Calculated properties

Sn2Ge2SSe3 (Pm, no. 6), at a pressure of 2 GPa
functional: optB88-vdW
calculated direct band gap: 0.862 eV

hexagonal close-packed Ir, biaxially strained by -3% in the (11-20) plane
functional: MEAM (force field)
cell volume per atom: 14 Å³ per atom
expt.: unstrained Ir (Fm-3m): volume 14.15 Å³/atom (diffraction)

InGaSSe, 2D form
functional: LDA
remark: doubtful
E_vac − E_CBM: 4.6 eV

yttrium gallium oxide (YGaO3) (R-3c, no. 167)
functional: PBE
electron effective mass: 0.49 m_e

Ge2V2Te5 (P-3m1), on the lattice of Ge2Sb2Te5
functional: LDA
magnetic moment: 0.4 Bohr magnetons per atom

CuGaSSe (Cc, no. 9), biaxially strained by +1.5% in the (001) plane
functional: PBE
maximum distance from S to its first-shell neighbors: 2.355 Å
strain along the (001) plane normal: -1.723 %

A15 V3Ga
functional: PBE
density of states N(E) averaged over approximately E_F ± 0.2 eV: 1.874 states/eV per atom

NaLaRu2O6 (I-42m)
functional: SevenNet-0 (machine-learned potential)
remark: without LO-TO splitting
highest phonon wavenumber at q = 0 (without LO–TO splitting): 552 cm⁻¹